Simulation summary

We ran hybrid DFT (HSE06) on a (0001)-oriented film of Mo2 Ti3 (about 9 Å thick ({111} on the underlying cubic axes), with Nb for the outermost Ti) and found that its computed Eg is 0.00 eV.
When the (010) B1 Pt2 surface [No. 58] (8.4 Å film) is calculated with DFT (PBEsol), the electron work function is 5.13 eV.
When Al3 In1 Se4 [No. 8] is calculated with r2SCAN+D3(BJ) (remark: doubtful), the conduction-band effective mass is 0.43 mₑ.
We ran HSEsol on the (100) Al2 Ga1 N3 surface [No. 12] (6.2 Å film) and found that its computed lowest direct bandgap is 2.812 eV. Measurements on Al2 Ga1 N3 (alloy, P63mc) find a band gap of 4.87 eV (film, optical transmittance and reflectance).
When Nb at the Zr position (next to 3 Si and 4 Zn) in Si1 Zn1 Zr2 [No. 5] (1 in 14) is calculated with DFT (r2SCAN), the DOS near EF (about ±0.4 eV) is 0.582 states/eV per atom.
When corundum-type diindium trioxide is calculated with DFT (r2SCAN), the unit-cell edge length a is 5.519 Å and the c-axis lattice parameter is 14.59 Å. Experimentally, it has a = 5.487, c = 14.51 Å (α, corundum).
When a neutral O vacancy defect (next to 3 Pd) in a sheet of Ge1 O6 Pd2 (27-atom cell) is calculated with rMGGAC (remark: doubtful), the valence band maximum below the vacuum level is 8.13 eV.
When a neutral Pt vacancy defect (site 2 of 3) in Al1 Pt5 [No. 123] (54-atom cell, Al-rich) is calculated with DFT (PBEsol), the ΔEf is 1.02 eV.
When the (110) Al1 Pd1 Rh1 Zn1 surface [No. 99] (10.7 Å film) is calculated with DFT (PBEsol), the electron work function is 4.91 eV.
We ran hybrid DFT (HSE06) on a neutral Si antisite on the Ti site in Ni5 Si1 Ti1 [No. 123] (28-atom cell) and found that its DOS near EF (about ±0.4 eV) is 0.170 states/eV per atom.
We ran DFT (r2SCAN) on the (10-10) Ge1 Si2 Ti3 Zr3 surface [No. 189] (6.1 Å film) and found that its specific surface energy is 2.49 J/m^2.
We ran hybrid DFT (HSE06) on the (001) Ru6 Sb1 Ti5 surface [No. 71] (6.5 Å film) (remark: doubtful: it includes the strain energy of another functional's geometry) and found that its specific surface energy is 3.15 J/m^2.
When the (10-10) Mg1 Pb3 S2 Se2 surface [No. 166] (3.6 Å film) is calculated with hybrid DFT (HSE06), the mean nearest-neighbour distance is 2.619 Å, the geometric slab thickness excluding atomic radii is 3.660 Å and the minimum interatomic distance is 2.285 Å.
We ran DFT (PBEsol) on the (100) O1 Sb1 Y1 Zn1 surface [No. 129] (4.0 Å film) and found that its valence band maximum below the vacuum level is 3.48 eV.
When the (001) facet of cadmium metagermanate (CdGeO3) [No. 15] (10.5 Å film) is calculated with r2SCAN+D3(BJ), the computed lowest direct bandgap is 1.941 eV.
We ran DFT (r2SCAN) on La2 Mg1 Zn1 [No. 123] and found that its unit-cell edge length a is 3.836 Å, its c-axis lattice parameter is 7.843 Å, its density ρ is 5.287 g/cm3, its mean nearest-neighbour distance is 3.288 Å and its minimum interatomic distance is 3.224 Å.
When Al3 Ga1 In2 P6 [No. 6] is calculated with DD-r2SCANH, the computed maximum bandgap in the neighbourhood of the Fermi energy is 2.397 eV and the computed E_gap (HOMO-LUMO) is 2.397 eV.
We ran OFR2 on Si4 Ti3 Zr2 [No. 14] and found that its DOS near EF (about ±0.4 eV) is 0.619 states/eV per atom.
We ran PET-OMat-S (machine-learned potential) on a neutral Sn-on-Si antisite (site 5 of 12) in Sn3GeSi12 [Cm] (32-atom cell, from the pure elements) and found that its ΔEf is 0.71 eV.
We ran hybrid DFT (HSE06) on the (11-20) surface of Cr2AlC [R-3m] (5.6 Å film) and found that its computed Eg is 0.00 eV. Experimentally, bulk Cr2AlC (P63/mmc) has a band gap of 0 eV (a metal, no gap).
When Hg at the Al position (site 2 of 2) in D022 niobium trialuminide (1 in 27) is calculated with rMS-RPBEl, the DOS near EF (about ±0.4 eV) is 0.220 states/eV per atom.
When the (100) Cu1 O1 Se1 Y1 surface [No. 129] (5.8 Å film) is calculated with r2SCAN+D3(BJ)-ATM, the specific surface energy is 1.19 J/m^2.
When a (001)-oriented film of Mn2 Zn5 (about 10 Å thick ({11-23} on the underlying hexagonal axes)) is calculated with DFT (PBEsol) (remark: not the ground state), the DOS near EF (about ±0.2 eV) is 0.588 states/eV per atom, the spin polarization around the Fermi energy is -33.87 % and the maximum site-projected spin moment is 3.627 μ_B.
We ran HSE12s on the (010) surface of Y3C [Immm] (7.4 Å film) and found that its DOS near EF (about ±0.2 eV) is 0.665 states/eV per atom.
We ran N12 on the (110) Ir8 Ni1 surface [No. 139] (11.4 Å film) and found that its DOS near EF (about ±0.2 eV) is 1.308 states/eV per atom.
We ran BEEF-vdW on Ge1 Pd1 Si1 Ti2 [No. 26] and found that its E_form is -0.64 eV/atom.
We ran DFT (r2SCAN) on the (11-20) surface of SrPdGa2 [R-3m] (8.6 Å film) and found that its DOS near EF (about ±0.2 eV) is 0.670 states/eV per atom.
We ran DFT (r2SCAN) on Cr at the Fe position (next to 8 Fe) in D03-ordered triiron aluminide (1 in 24) (remark: doubtful) and found that its DOS near EF (about ±0.4 eV) is 0.836 states/eV per atom, its spin polarization around the Fermi energy is -56.84 %, its total magnetization of the cell is 52.96 μ_B and its maximum site-projected spin moment is 2.773 μ_B.
We ran hybrid DFT (HSE06) on RuCo3 [P-3m1] and found that its computed Eg is 0.00 eV.
We ran DFT-LDA on the (101) facet of palladium monosulfide (PdS) [No. 131] (6.0 Å film) and found that its electron work function is 5.99 eV.
When the (110) Ir1 Mg1 Sc2 surface [No. 225] (11.7 Å film) is calculated with DFT (PBEsol), the DOS near EF (about ±0.2 eV) is 0.957 states/eV per atom.
We ran r2SCAN+D3(BJ) on Bi4 Ga4 Ge4 S3 Se1 [No. 156] and found that its E_form is -0.22 eV/atom.